First-principles data

- barium lanthanum oxide (BaLa2O2) (space group I4/mmm, No. 139), (101)-oriented surface, film thickness 12.2 Å: vdW-DF3-opt1 average DOS within approximately ±0.2 eV of the Fermi level 1.100 states/eV per atom
- Co-Pt-Al compound Co2PtAl3 (space group P4/mmm, No. 123), (101)-oriented surface, film thickness 10.7 Å: DFT (PBEsol) specific surface energy 2.5 J/m^2
- nickel aluminum phosphide (Ni2AlP) (space group P2_1/c, No. 14), (010)-oriented surface, film thickness 13.6 Å: DFT-LDA work function Φ 4.8 eV
- Nb-V-Mo compound NbV6Mo2 (space group C2/m, No. 12), (001)-oriented surface, film thickness 8.7 Å: HSE06 hybrid DFT calculated electronic band gap 0.0 eV
- barium iridium oxide (Ba2IrO4) (space group P4/mmm, No. 123), N(O), 1 of 16 replaced: HISS (remark: not the ground state) calculated largest energy gap near the Fermi level 2.634 eV, calculated energy gap between occupied and unoccupied states 2.634 eV, total magnetic moment per cell 9 μ_B, largest on-site spin moment 1.496 μ_B [experimental value: Ba2IrO4 (I4/mmm): band gap = 0.11 eV (film, 295 K, optical absorption edge)]
- yttrium hafnium nitride (Y2Hf2N3) (space group C2/m, No. 12): HSE06 hybrid DFT average DOS within approximately ±0.2 eV of the Fermi level 0.246 states/eV per atom
- Ta-Nb compound Ta3Nb8 (space group C2/m, No. 12), Hf(Ta) (site 1 of 2), with 16.7% hafnium: optB86b-vdW average DOS within approximately ±0.4 eV of the Fermi level 1.429 states/eV per atom
- PtAg3Zn4 (space group P4/mmm): r2SCAN meta-GGA calculated electronic band gap 0.0 eV
- Ge2C (space group I4_1/amd, No. 141), (110)-oriented surface, film thickness 3.7 Å: r²SCAN+rVV10 (remark: doubtful: it includes the strain energy of another functional's geometry) specific surface energy 1.7 J/m^2
- Lu2Ge2O7 (space group C2/m, No. 12): rSCAN harmonic mean of the directional hole effective masses 2.735 m₀
- Fe3GaGe2 (space group P6/mmm), neutral Ge vacancy, 36-atom cell, from the pure elements: r2SCAN meta-GGA ΔE_f 2.3 eV
- Mg7CoGe6O21 (space group P1), far pair: r²SCANh (remark: doubtful) calculated largest energy gap near the Fermi level 2.511 eV
- UCuO4 (space group P21/c), (010) surface, 9.9 Å film: MACE-MPA-0 (machine-learned potential) specific surface energy 0.8 J/m^2
- Mn-Pd-Al compound MnPdAl2 (space group P4/mmm, No. 123), neutral Al(Mn), 32-atom simulation cell, with respect to the elemental phases: SevenNet-l3i5 (machine-learned potential) ΔE_f 0.1 eV
- Au-Ag compound AuAg2 (space group I4/mmm, No. 139), neutral V(Au), Au-rich limit, 27-atom supercell: HSE06 hybrid DFT (remark: doubtful: it includes the strain energy of another functional's geometry) ΔE_f 0.7 eV
- ordered GaP0.875As0.125 (space group Fmm2, No. 42), In(Ga) (site 4 of 4), 1 of 24 replaced: HLE16 calculated largest energy gap near the Fermi level 2.023 eV, calculated energy gap between occupied and unoccupied states 2.023 eV
- potassium chloride (KCl2) (space group C2/m, No. 12): r2SCAN meta-GGA calculated minimum direct band gap 3.025 eV
- Al (space group I4/mmm, No. 139), Ir(Al), with 3.12% iridium: vdW-DF-cx average DOS within approximately ±0.4 eV of the Fermi level 0.394 states/eV per atom
- Mn3GeC (space group I4/mcm, No. 140): BEEF-vdW (remark: doubtful: it includes the strain energy of another functional's geometry) formation enthalpy -0.1 eV atom⁻¹
- L12 Pt3Ag, Mo(Pt), 1 of 24 replaced: r2SCAN meta-GGA a-axis lattice constant 3.969 Å, mean dopant–neighbour distance over the 12 closest atoms 2.770 Å, relative change in volume per atom 0.074 %
- ordered Al2S2Te0.5Se0.5 (space group Cm, No. 8): SevenNet-l3i5+D3(BJ) (machine-learned potential) volume 22 Å3/atom
- Ni-Al compound Ni4Al (space group Imma, No. 74), (001)-oriented surface, film thickness 17.8 Å: DFT (PBEsol) specific surface energy 2.4 J/m^2
- lanthanum palladium aluminum germanide (LaPdAl2Ge) (space group C2, No. 5): SevenNet-0 (machine-learned potential) volume 20 Å3/atom
- Zr2TiNbN4 (space group P-6m2): PET-MAD-S 1.6 (machine-learned potential) volume 11 Å3/atom
- La-Rh-Ni-Sn compound La3RhNi2Sn3 (space group P-62m, No. 189), (10-10)-oriented surface, film thickness 12.8 Å: DFT (PBEsol) specific surface energy 1.2 J/m^2
- Ca-Pd-In-Ga compound CaPd2InGa, (100) film, ≈9-Å-thick layer with the outermost Ga substituted by Si, indices in the ordered crystal's lattice basis: HSE12 average DOS within approximately ±0.2 eV of the Fermi level 0.355 states/eV per atom
- hafnium titanium niobium silicide (Hf2TiNbSi8) (space group C222, No. 21), neutral V(Si) (next to 2 Hf, 9 Si and 3 Ti), 36-site supercell: r2SCAN meta-GGA average displacement of first-nearest-neighbor atoms away from the defect site -0.093 Å, max. displacement of host atoms 1.158 Å
- barium strontium aluminum oxide (BaSr2AlO) (space group Pmmm, No. 47): HSE06 hybrid DFT average DOS within approximately ±0.4 eV of the Fermi level 0.596 states/eV per atom
- Ti5WZn2 (space group I4/mmm), Hf substituting for Ti (next to 8 Ti, 2 W and 4 Zn), 1 in 20: DFT (PBEsol) average DOS within approximately ±0.4 eV of the Fermi level 1.270 states/eV per atom
- Sc-Pt-Pd-Cu compound Sc4Pt2PdCu (space group R-3m, No. 166), neutral Pd(Pt), 32-atom simulation cell, with respect to the elemental phases: DFT (PBEsol) ΔE_f 0.8 eV
- CoO8Cl2 (space group R-3, No. 148), sheet, 1 monolayer: mBEEF (remark: doubtful: it includes the strain energy of another functional's geometry) formation enthalpy -0.2 eV atom⁻¹
- RbLiBr2 (space group P4/nmm), Se substituting for Br (6-fold site), 1 in 16: HISS total magnetic moment per cell 1 μ_B, largest on-site spin moment 0.623 μ_B